When ZnGaSi2P4 in C2 is calculated with r²SCAN+rVV10, the volume is 19.3 Å³ per atom.
We ran r²SCAN+rVV10 on TiSn₂As₄ in P3̄m1 and found that its volume is 24.8 Å³ per atom.
When CaBe(CO₃)₂ in Pc is calculated with r²SCAN, the volume is 12.3 Å³ per atom.
When CaTcO₃ in Pnma is calculated with r²SCAN, the volume is 11.6 Å³ per atom. As measured, CaTcO3 (Pnma) has a volume of 11.53 Å³/atom (4 K, diffraction).
We ran r²SCAN+rVV10 on CuAuGeSe₃ in Pna2₁ and found that its volume is 22.9 Å³ per atom.
We ran r²SCAN+U+rVV10 on CuGa(CO₃)₂ in C2 and found that its volume is 12.2 Å³ per atom.
We ran r²SCAN on Os₂TaAl in Fm3̄m and found that its volume is 14.8 Å³ per atom.
We ran r²SCAN on GaRuNbO₆ in P312 and found that its volume is 10.6 Å³ per atom.
We ran r²SCAN on Cu₂Be₂GeO₅ in Cc and found that its volume is 10.2 Å³ per atom.
When Mn₂WO₅ in P2₁/c is calculated with r²SCAN+U, the volume is 13.1 Å³ per atom.
We ran r²SCAN on Mo₃Mn₆InSi₂ in Immm (spin polarization neglected) and found that its volume is 12.5 Å³ per atom.
When Cs₂ZnSi in Cmcm is calculated with r²SCAN, the volume is 38.1 Å³ per atom.
When Hf2Te5 in P21/m is calculated with r²SCAN+rVV10, the volume is 31.7 Å³ per atom.
When Fe5Co3Al20 in Amm2 is calculated with r²SCAN, the volume is 13.8 Å³ per atom.
We ran r²SCAN on SrSc₃As₃ in P4/nmm and found that its volume is 25.0 Å³ per atom.
We ran r²SCAN+U on NiAl₂GeO₆ in R3 and found that its volume is 9.0 Å³ per atom.
When Mn₆Ga₂Ge in C2/m is calculated with r²SCAN, the volume is 14.4 Å³ per atom.
We ran r²SCAN on Mn3NiH in P-4m2 and found that its volume is 10.9 Å³ per atom.
When PdInF5 in Pnna is calculated with r²SCAN, the volume is 14.1 Å³ per atom.
When Cr14Ni3Al4B14 in Cmmm is calculated with r²SCAN, the volume is 9.0 Å³ per atom.
We ran GGA-PBEsol on Mn₂Fe₅Be₆ in R3̄m and found that its volume is 9.0 Å³ per atom.
We ran r²SCAN+rVV10 on Sn₂MoO₇ in Ibam and found that its volume is 14.4 Å³ per atom.
We ran r²SCAN on MoIrAl3 in I4mm and found that its volume is 14.5 Å³ per atom.
When LaFe2SbO6 in Cmc21 is calculated with r²SCAN+U, the volume is 12.3 Å³ per atom.